[DFT (PBE)] Cd2TiMnO6 (P4/mmm, tetragonal): V/N = 11.2 A^3/atom
[WC] zirconium nitride (P6_3/mmc, hexagonal), under biaxial strain of -4.5% in the (0001) plane, other dimensions fixed: lowest optical-branch frequency at the BZ center (negative for an imaginary mode) = 210.1 cm-1
[LAK] CuMnS2 (R-3m, rhombohedral), constrained to the CuMnSe2 lattice: electronic density of states near the Fermi level (within about 0.2 eV) = 0.365 states/eV per atom, average electron speed at the Fermi level = 4.933 10⁵ m/s, spin polarization P close to the Fermi level = 99.99 %, maximum atom-resolved spin moment = 4.292 μB
[PET-OMat-S (machine-learned potential)] ZrVO4 (Pmc2_1, orthorhombic): Hill shear modulus = 21.68 GPa, VRH-averaged elastic modulus E = 58.34 GPa, Poisson's ratio from the Hill-averaged bulk and shear moduli = 0.345, aggregate compressional wave velocity V_P = 5.507 km/s, transverse acoustic velocity v_T in polycrystalline form = 2.676 km/s, Debye characteristic temperature from elastic data = 336.4 K
[DFT (PBEsol)] TiHfSiGe (Pmm2, orthorhombic): V/N = 16.3 A^3/atom
[DFT-LDA] TiSn2PtS8 (P2/m, monoclinic): electronic density of states near the Fermi level (within about 0.4 eV) = 0.194 states/eV per atom
[GFN1-xTB (tight binding)] InGa3O6 (R3), +1% biaxial strain in the (0001) plane: V/N = 11.2 A^3/atom
[SevenNet-l3i5 (machine-learned potential)] ScTaS2 (P-3m1, trigonal), +4.5% isotropic strain within the (11-20) plane: energy relative to the unstrained structure = 47.49 meV per atom, average in-plane stress (tensile positive) = 9.502 GPa
[DFT (PBEsol)] BaSrCr2O6 (Fm-3m, cubic), under biaxial strain of +3% in the (001) plane, other dimensions fixed: nearest-neighbor distance averaged over all atoms = 2.111 Å, minimum first-shell distance around Ba = 2.757 Å, distance from Ba to its farthest first-shell neighbor = 2.797 Å
[DFT (PBEsol)] Mg3Cd5 (P3m1, trigonal), under uniaxial strain of +1.5% in the [1-100] direction: electronic density of states near the Fermi level (within about 0.2 eV) = 0.358 states/eV per atom, uniaxial normal stress (compression negative) = 0.671 GPa
[DFT (PBE)] PbZnS2 (R-3m) (remark: doubtful: the gap is so narrow that the bands may be inverted): hole effective mass m_h* harmonically averaged over directions = 0.298 m_0
[DFT (r2SCAN)] silica (P6_222, hexagonal), under uniaxial strain of -0.5% in the [0001] direction: V/N = 13.7 A^3/atom; vs expt.: unstrained SiO2 (P6222): volume = 13.23 Å³/atom (diffraction)
[DFT (PBEsol)] tetragonal chromium monoboride, under uniaxial strain of -1% in the [100] direction (remark: doubtful): uniaxial normal stress (compression negative) = -5.294 GPa
[DFT (PBE)] Zn2GeP2Br2 (C2, monoclinic): conduction-band effective mass = 0.40 m_0
[DFT (PBE)] InGaAlAs3 (P3m1, trigonal), under uniaxial strain of +1.5% in the [11-20] direction: a = 4.162 Å, cell length c = 10.21 Å, ρ_calc = 4.686 g/cc, nearest-neighbor distance averaged over all atoms = 2.515 Å, minimum first-shell distance around Al = 2.470 Å, distance from Al to its farthest first-shell neighbor = 2.538 Å
[DFT (PBEsol)] CaCuSnO4 (I4mm, tetragonal): ρ_calc = 5.830 g/cc, nearest-neighbor distance averaged over all atoms = 2.043 Å, a = 3.766 Å, cell length c = 11.50 Å, mean Sn-site bond distance (CN = 4) = 2.112 Å
[DFT (PBE)] Y4Bi2NbSbS14 (C2/m, monoclinic): ΔE_f = -1.01 eV per atom
[DFT (PBEsol)] MgCdTe2 (P3m1, trigonal) (remark: without LO-TO splitting): ω_max(Γ) = 245 cm-1
[GW (G₀W₀@PBE)] alpha-lithium oxide, -2% isotropic strain within the (111) plane: calculated minimum direct band gap = 8.120 eV
[HSE06@PBE] SnSi4Ge5 (I-4), +1% uniaxial strain along [001]: calculated minimum direct band gap = 1.674 eV
[DFT (PBE)] GeTiN2 (R-3m, rhombohedral), constrained to the SnTiN2 lattice (remark: doubtful): electronic density of states near the Fermi level (within about 0.2 eV) = 0.104 states/eV per atom
[MACE-MPA-0 (machine-learned potential)] B2 MnRh: V/N = 14.2 A^3/atom; vs expt.: volume = 14.20 Å³/atom (diffraction)
[PBE+U] CaPrCrO4 (Cmc21): ΔE_f = -3.15 eV per atom
[rSCAN] HfZr2O6 (P-3m1): hole effective mass m_h* harmonically averaged over directions = 0.711 m_0